First-principles data

zinc-blende CdS [F-43m, cubic] | r2SCAN+rVV10 | mean atomic volume 25 Å^3/atom [measured: volume = 24.81 Å³/atom (diffraction)]
W3MoSe8 [Pmm2], -1% biaxial strain in the (010) plane | CHGNet 0.3.0+D3(BJ) (machine-learned potential) | elastic strain energy 3.386 meV per atom | mean in-plane normal stress in the tension-positive convention -2.770 GPa
SnCuNi2 [Amm2, orthorhombic] | r²SCAN | electronic DOS in a window of about ±0.2 eV centered on the Fermi energy 0.578 states/eV per atom
ordered In0.25Al0.75N [P3m1, trigonal], -3.6% uniaxial strain along [0001], other dimensions held | GGA-PBEsol | lowest q = 0 optical phonon frequency ν_opt (minus sign if imaginary) 92.69 cm^-1
Mn2SO4 [P2/c, monoclinic], on the lattice of Zn2SO4 | GGA-PBE | calculated bandgap 0.0 eV
Pt3S2Se4 [C2/m, monoclinic] | optB88-vdW (remark: doubtful: it relaxed to a cell whose proportions differ from the given one's by over 8%) | calculated bandgap 0.0 eV
CdKCl3 [Pm-3m, cubic] | GGA-PBE | calculated min. direct gap 2.678 eV
CrAgS2 [R3m, rhombohedral], -4.5% biaxial strain in the (0001) plane | revPBE | net magnetization 0.8 μB/atom
Na2FeO3 [Cmc21], +1% biaxial strain in the (001) plane, other dimensions held | LDA+U (remark: doubtful) | reciprocal of the direction-averaged inverse hole effective mass 2.353 m₀
ZrO2 [Pca21] | LDA (remark: doubtful: it includes the strain energy of another functional's geometry) | ΔEf -3.8 eV atom⁻¹ [measured: ZrO2 (baddeleyite, P21/c): formation enthalpy = -258.2 kcal/mol, or -3.732 eV/atom]
InAu3 [Pmmn, orthorhombic], +0.8% uniaxial strain along [100] | GGA-PBEsol | mean atomic volume 18 Å^3/atom [measured: unstrained InAu3 (Pmmn): volume = 17.98 Å³/atom (diffraction)]
Ta4Nb4As3P5 [Pm], -0.8% uniaxial strain along [100] | GGA-PBE | electronic DOS in a window of about ±0.4 eV centered on the Fermi energy 0.234 states/eV per atom | elastic strain energy 0.844 meV per atom | σ (uniaxial, tension positive) -1.866 GPa